Computed values

r2SCAN meta-GGA predicts that YCu₄Al₂ [I4/mmm] has a bulk modulus B of 120 GPa. HSE06 hybrid DFT gives Hf3Ni3Sb4 [I-43d] a computed band-gap energy of 0.78 eV. HSE06 hybrid DFT predicts that chrysoberyl-type BeCr₂O₄ has a computed band-gap energy of 4.58 eV. r2SCAN meta-GGA gives Li₅Ni₂CuN₃ [Amm2] a shear modulus of elasticity of 49 GPa and an E-modulus of 121 GPa. r2SCAN meta-GGA predicts that the (102) surface of Y2AgCd [P4/mmm] has a surface energy per unit area of 1.07 J m⁻². r2SCAN meta-GGA gives TlAsO₂ [Cc] an energy separation between the CBM and the opposite-spin conduction band edge of 0.00 eV, an interband spacing to the next-higher band at the electron band edge of 1.00 eV, a smallest energy separation to the next band among states near the valence band maximum of 0.35 eV, a mh* along the lightest direction of 2.41 m₀, a largest principal effective mass of holes of 3.59 m₀ and a depth of the highest opposite-spin valence state below the valence band maximum of 0.00 eV. r²SCAN+rVV10 gives Bi2TeSe5 [Cmcm] a heat of formation of -0.14 eV atom⁻¹. r²SCANh gives Be₇PbSn₈As₁₆ [I4̄] a calculated density of 5.40 g cm⁻³ and an energy relative to the most stable decomposition products of 71 meV atom⁻¹. r2SCAN meta-GGA gives the (111) surface of MnFe₄ [Fmmm] a surface energy per unit area of 2.33 J m⁻². r2SCAN meta-GGA predicts that the (100) surface of TiAs₂O₇ [C2/c] has a surface energy per unit area of 0.67 J m⁻². r²SCANh gives a neutral missing Se atom (VSe) in beta-Ga₂Se₃ a vacancy-induced change in total magnetic moment of 0.00 μ_B. r²SCAN+U gives the (10-12) surface of Ca2VO3 [P-3m1] a CO adsorption energy at a metal or metalloid cation site of -1.16 eV. r2SCAN meta-GGA gives Hf₃In₅ [Cmmm] a calculated density of 10.62 g cm⁻³, an energy relative to the most stable decomposition products of 49 meV atom⁻¹, a cohesive energy per atom of 4.09 eV atom⁻¹ and an electronic density of states at the Fermi level N(EF) of 0.44 per eV per atom. r2SCAN meta-GGA predicts that the (101̄7) surface of PtAg₆ [R3̄m] has a surface energy per unit area of 1.03 J m⁻². r2SCAN meta-GGA predicts that K₂TeO₄ [Cmce] has a V/N of 14.8 A^3/atom. When K2TeO4 (Pnma) is measured, the volume is 18.52 Å³/atom (diffraction). r²SCAN+rVV10 gives the (110) surface of B2 ScPt a surface energy per unit area of 1.51 J m⁻². r2SCAN meta-GGA predicts that Co8PdGe8Te7 [P1] has a V/N of 17.5 A^3/atom. r2SCAN meta-GGA predicts that Rh₂Pt [Pnma] has a heat of formation of -0.02 eV atom⁻¹. r²SCAN+rVV10 predicts that Y₆FeSb₂ [P6̄2m] has a net magnetization of 0.06 μ_B/atom. r²SCAN+rVV10 predicts that the (101̄2) surface of CaZrNi₂As₂ [P3̄m1] (ISPIN = 1) has a work function φ of 3.74 eV. r²SCAN+rVV10 predicts that Ta24B6OTe47 [Pm] (no spin) has a computed band-gap energy of 0.00 eV. G0W0 from r²SCAN (with r²SCAN's spin-orbit coupling added) gives AgZnGaS3 [I-42d] a computed lowest direct G₀W₀ quasiparticle gap including SOC of 2.54 eV and a computed minimum direct gap minus fundamental gap from G0W0 with spin-orbit coupling of 0.00 eV. r2SCAN meta-GGA predicts that the (100) surface of Sc₃CoGe₂ [Pnma] has a work function φ of 3.78 eV. DFT (PBEsol) gives Ca2CuGa [P21/m] a bulk modulus B of 40 GPa. DFT-LDA predicts that the (112) surface of Zr₂NiGe₂ [C2/m] (ISPIN = 1) has a work function φ of 4.59 eV. r2SCAN meta-GGA predicts that the (112) surface of NaErF₄ [I4₁/amd] (remark: 4f levels left out) has an E_vac − E_VBM of 9.01 eV. RPBE gives the (101̄4) surface of Eu₂ZnSn₃ [P6₃/mmc] a RPBE-calculated hydrogen adsorption energy ΔE_H* of -0.63 eV. r2SCAN meta-GGA gives L21 Co₂NbAl a shear modulus of elasticity of 111 GPa and an E-modulus of 282 GPa. r²SCAN+rVV10 gives CsRu₂S₂ [I4/mmm] a bulk modulus B of 74 GPa. HSE06 hybrid DFT gives cubic K₂SiF₆ a computed band-gap energy of 10.14 eV. As measured, it has an optical gap of 9.6 eV (powder, 7.3 K, exciton peak in synchrotron VUV luminescence excitation spectrum). r2SCAN meta-GGA gives the (100) surface of monoclinic Sr₂CdWO₆ (remark: perhaps lowered by a distortion) a surface energy per unit area of 1.13 J m⁻². r²SCAN+rVV10 predicts that the (111) surface of Sc₂SiP [Cmcm] has a surface energy per unit area of 1.18 J m⁻².